First-principles data

- Nb2WSi2 (100) surface [P4/mbm, No. 127], 9.8 Å thick film: MS-PBEl (remark: doubtful: it includes the strain energy of another functional's geometry) E_surf 2.47 J m⁻²
- VW8 (100) surface [I4/mmm, No. 139], 18.8 Å thick film: DFT-PBEsol N(E) within ~0.2 eV of EF 0.658 states/eV per atom
- ordered KNa0.5Li0.5Te [P-4m2, No. 115]: DFT-r2SCAN unit cell dimension a 4.956 angstrom, lattice constant c 7.999 angstrom
- LaCo2P2 (100) surface [P4/nmm, No. 129], 8.0 Å thick film: SOGGA calculated bandgap 0.00 eV [experiment: bulk LaCo2P2 (I4/mmm): band gap 0 eV (a metal, no gap)]
- CaTlSCl [R3m, No. 160]: optB88-vdW (remark: without LO-TO splitting) highest Γ-point phonon frequency 257 cm⁻¹
- ReO3 [P6/mmm]: DFT-HSE06 (remark: doubtful: it includes the strain energy of another functional's geometry) formation enthalpy -1.10 eV/atom [experiment: ReO3 (Pm-3m): formation enthalpy -147 kcal/mol (298 K)]
- La2Sb [P4/nmm, No. 129], neutral Sb vacancy (V_Sb), 24-atom supercell: DFT-HSE06 N(E) within ~0.4 eV of EF 0.936 states/eV per atom
- CsK2InCl6 [R3, No. 146], Se dopant on a Cl site (Se_Cl) (site 1 of 2), 1 out of 18: DFT-PBEsol total spin magnetic moment of the cell 1 μ_B, highest spin magnetic moment among all atomic sites 0.626 μ_B
- WMoS2Te2 [P2/m]: r2SCAN+D3(BJ)-ATM calculated minimum direct band gap 1.226 eV
- CsMo3S3 [P63/m]: DFT-HSE06 (remark: doubtful: it includes the strain energy of another functional's geometry) formation enthalpy -0.92 eV/atom
- Fr4TlBr5 [I4, No. 79]: DFT-r2SCAN volume 49.0 Å³ per atom
- YVO3 [Pnma], (100) surface, 11.2 Å film: DFT-PBEsol N(E) within ~0.2 eV of EF 0.502 states/eV per atom, spin polarization around the Fermi energy 99.98 %, highest spin magnetic moment among all atomic sites 1.521 μ_B
- strontium yttrium tantalate (010) surface [P21/c, No. 14], 11.7 Å thick film: MACE-MPA-0 (machine-learned potential) E_surf 1.06 J m⁻²
- ordered ScTe0.5Se0.5 [P-6m2, No. 187], neutral C in an interstitial position (C_i), 48-atom supercell: DFT-r2SCAN N(E) within ~0.4 eV of EF 0.635 states/eV per atom
- Pd7Al [Fm-3m, No. 225], neutral Pd on the Al site (Pd_Al), 32-atom cell, Al-rich growth conditions: DFT-r2SCAN (remark: doubtful) E_f 2.74 eV
- ordered Na0.75Li0.25H3Si2O6 [P1, No. 1]: DFT-r2SCAN (remark: doubtful) hole conductivity effective mass (directional harmonic mean) 9.175 m₀
- V7Ru [Im-3m, No. 229]: AM05 N(E) within ~0.4 eV of EF 1.288 states/eV per atom
- Zr4In2N [I41/amd, No. 141]: DFT-PBEsol N(E) within ~0.4 eV of EF 0.623 states/eV per atom, modulus of rigidity (Hill average) 57.36 GPa, Young's modulus (Voigt–Reuss–Hill average) 149.7 GPa, second-order elastic constant C11 238.0 GPa, second-order elastic constant C12 97.73 GPa, second-order elastic constant C13 81.91 GPa
- Ru5AuGa6 (001) surface [Immm, No. 71], 12.7 Å thick film: DFT-r2SCAN workfunction 4.79 eV
- AuBiO2 [P21/m], (010) surface, 10.9 Å film: DFT-PBEsol calculated bandgap 1.29 eV
- V8N (100) surface [P42/mnm, No. 136], 8.6 Å thick film: r2SCAN+rVV10 E_surf 3.20 J m⁻²
- WCr2 (10-10) surface [P63/mmc, No. 194], 12.4 Å thick film: PET-OMat-S (machine-learned potential) E_surf 3.20 J m⁻²
- Nb2CrMn [Fm-3m], (110) surface, 10.8 Å film: r2SCAN+rVV10 (remark: doubtful: it includes the strain energy of another functional's geometry) E_surf 2.42 J m⁻²
- ordered Cd0.2Zn0.8Te [Cm, No. 8], neutral Te vacancy (V_Te) (site 2 of 5), 30-atom supercell: DFT-r2SCAN average outward displacement of the defect's nearest neighbors -0.176 angstrom, displacement d_max of the most displaced host atom 0.852 angstrom
- Sc2CoAs [Amm2, No. 38], P dopant on an As site (P_As), 1 out of 6: DFT-r2SCAN unit cell dimension a 3.863 angstrom, lattice parameter b 3.596 angstrom, lattice constant c 9.890 angstrom, average bond length at the dopant site (9 nearest neighbors) 2.652 angstrom, volume change per atom -0.825 %
- ordered Hf0.5Ti0.5Te2 [P2/m, No. 10], Ta dopant on a Hf site (Ta_Hf), 1 out of 4: r2SCAN+D3(BJ) N(E) within ~0.4 eV of EF 0.453 states/eV per atom
- TiNbMnRu (110) surface [P4mm, No. 99], 19.3 Å thick film: DFT-HSE06 workfunction 4.54 eV
- ordered Cd0.625Hg0.375Te [P-4, No. 81], neutral Cd vacancy (V_Cd) (site 2 of 4), 32 atoms per supercell, pure elements as reference: PET-MAD-S 1.6+D3(BJ) (machine-learned potential) E_f 2.31 eV
- SnCoGe [F-43m, No. 216]: DFT (LDA) N(E) within ~0.2 eV of EF 0.539 states/eV per atom, average band velocity magnitude at EF 5.540 10⁵ m/s
- Sb3AsTe3 [C2/m, No. 12], neutral Sb on the As site (Sb_As), 42-atom supercell: rev-vdW-DF2 N(E) within ~0.4 eV of EF 0.182 states/eV per atom
- anticotunnite lithium oxide: DFT-HSE06 calculated max. energy gap near EF 7.485 eV, calculated E_gap (HOMO-LUMO) 7.485 eV [experiment: Li2O (Fm-3m): optical gap 6.6 eV (optical absorption)]
- ordered PdSe1.75S0.25 [P3m1, No. 156]: DFT (LDA) N(E) within ~0.4 eV of EF 0.403 states/eV per atom